Within PBE, magnesium iron oxide (MgFeO$_3$) (#148) (-2% biaxial strain in the (0001) plane) (remark: doubtful: the average over energy may be far from the value at the Fermi level itself, and can even change the other way) is found to have a density of states within about 0.2 eV of the Fermi energy of 0.583 states/eV per atom. Within PET-OMAD-S (machine-learned potential), AuCu3-type ScIn3 (Pm-3m) is found to have a ΔH$_f$ of -0.4 eV/atom. Within PBEsol, vanadium manganese silicide (V$_3$Mn$_3$Si$_2$) (#6) is found to have a density of states within about 0.2 eV of the Fermi energy of 0.852 states/eV per atom. cubic vacancy-ordered double perovskite rubidium hexaiodotellurate was studied in HSE06@PBE, where its theoretical direct band gap equals 2.207 eV. Within PBEsol, yttrium manganese oxide (Y$_2$Mn$_2$O$_7$) (#227) is found to have an electron effective mass of 0.85 m_0. Within HSE06, Janus SnSSe is found to have a theoretical band gap of 1.5 eV. Measurements on SnSSe (alloy, P-3m1) find a band gap of 1.59 eV (nanostructure, diffuse reflectance). Within LDA, potassium rubidium gold oxide (KRbAu$_2$O$_4$) (#38) (remark: doubtful: it relaxed to a cell whose proportions differ from the given one's by over 8%) is found to have a cell volume per atom of 18 Å³ per atom. Within r2SCAN+D3(BJ), Hf2TiS6 (C2/m) (+2% biaxial strain in the (001) plane, other dimensions held) is found to have an average nearest-neighbor distance of 2.490 angstrom, a shortest Hf nearest-neighbour distance of 2.525 angstrom and a distance from Hf to its farthest first-shell neighbor of 2.565 angstrom.